Task: estimate the DFT-r2SCAN result for umbite-type K₂TiSi₃O₉·H₂O.
Answer: gap slope with pressure 35.6 meV/GPa, calculated gap slope with log volume -2.00 eV, calculated least direct gap slope with log volume -2.02 eV and hydrostatic bulk modulus 56.3 GPa

Q: What does DFT-r2SCAN give for Sr₃Si₄P₆ [P2₁/m, monoclinic]?
A: The gap slope with pressure is -32.8 meV/GPa, the calculated gap slope with log volume is 1.88 eV, the calculated least direct gap slope with log volume is 1.90 eV and the hydrostatic bulk modulus is 57.5 GPa.

Q: What does r2SCAN+rVV10 give for Te₂SO₇ [Pmn2₁, orthorhombic]?
A: The gap slope with pressure is 40.7 meV/GPa, the calculated gap slope with log volume is -1.49 eV, the calculated least direct gap slope with log volume is -2.26 eV and the hydrostatic bulk modulus is 36.6 GPa.

Q: What does DFT-r2SCAN give for CaCr₂S₄ [Imma, orthorhombic]?
A: The gap slope with pressure is -47.3 meV/GPa, the calculated gap slope with log volume is 3.38 eV, the calculated least direct gap slope with log volume is 3.50 eV, the log moment slope with log volume is 0.38 and the hydrostatic bulk modulus is 71.6 GPa.

Task: estimate the DFT-r2SCAN result for pyrite-type SnN₂.
Answer: gap slope with pressure 39.5 meV/GPa, calculated gap slope with log volume -8.34 eV, calculated least direct gap slope with log volume -9.28 eV and hydrostatic bulk modulus 211 GPa
Experimentally, it has a bulk modulus of 219 GPa.

Q: What does DFT-r2SCAN give for Ca₁₀(AsO₄)₆Se [P3̄, trigonal]?
A: The gap slope with pressure is 51.9 meV/GPa, the calculated gap slope with log volume is -4.27 eV, the calculated least direct gap slope with log volume is -4.38 eV and the hydrostatic bulk modulus is 82.1 GPa.

Task: estimate the r2SCAN+rVV10 result for C₂H₅IN₆PbS [P2₁/c, monoclinic].
Answer: gap slope with pressure -37.0 meV/GPa, calculated gap slope with log volume 0.80 eV, calculated least direct gap slope with log volume 0.73 eV and hydrostatic bulk modulus 21.6 GPa

Q: What does DFT-r2SCAN give for Ti₂Pt₂InBi [I4̄2d, tetragonal]?
A: The gap slope with pressure is 7.7 meV/GPa, the calculated gap slope with log volume is -1.03 eV, the calculated least direct gap slope with log volume is -1.03 eV and the hydrostatic bulk modulus is 135 GPa.

Q: What does DFT-r2SCAN give for CdZnSeS [R3m, rhombohedral]?
A: The gap slope with pressure is 25.4 meV/GPa, the calculated gap slope with log volume is -1.52 eV, the calculated least direct gap slope with log volume is -1.52 eV and the hydrostatic bulk modulus is 59.8 GPa.

Q: What does r2SCAN+rVV10 give for BaGeP₂ [C2/c, monoclinic]?
A: The gap slope with pressure is -22.7 meV/GPa, the calculated gap slope with log volume is 1.25 eV, the calculated least direct gap slope with log volume is 1.14 eV and the hydrostatic bulk modulus is 54.9 GPa.

Task: estimate the DFT-r2SCAN result for Ba₃Gd₄O₉ [R32, rhombohedral].
Answer: gap slope with pressure 10.4 meV/GPa, calculated gap slope with log volume -1.11 eV, calculated least direct gap slope with log volume -1.11 eV, log moment slope with log volume 0.02 and hydrostatic bulk modulus 106 GPa

Task: estimate the r2SCAN+rVV10 result for Ca3PI3 [I4132].
Answer: gap slope with pressure -73.8 meV/GPa, calculated gap slope with log volume 2.04 eV, calculated least direct gap slope with log volume 2.04 eV and hydrostatic bulk modulus 27.6 GPa

Task: estimate the DFT-r2SCAN result for BaSr₃O₄ [Pm3̄m, cubic].
Answer: gap slope with pressure -34.1 meV/GPa, calculated gap slope with log volume 2.98 eV, calculated least direct gap slope with log volume 2.98 eV and hydrostatic bulk modulus 87.6 GPa

Task: estimate the DFT-r2SCAN result for Y₂ZnRhO₆ [P2₁/c, monoclinic].
Answer: gap slope with pressure -5.1 meV/GPa, calculated gap slope with log volume 0.92 eV, calculated least direct gap slope with log volume 0.91 eV, log moment slope with log volume 0.47 and hydrostatic bulk modulus 181 GPa

Task: estimate the DFT-r2SCAN result for CrRuP [Pnma, orthorhombic].
Answer: gap slope with pressure 6.6 meV/GPa, calculated gap slope with log volume -1.23 eV, calculated least direct gap slope with log volume -0.70 eV, log moment slope with log volume 1.08 and hydrostatic bulk modulus 186 GPa

Q: What does DFT-r2SCAN give for AuP [Imma, orthorhombic]?
A: The gap slope with pressure is 117 meV/GPa, the calculated gap slope with log volume is -1.28 eV, the calculated least direct gap slope with log volume is -0.17 eV and the hydrostatic bulk modulus is 11.0 GPa.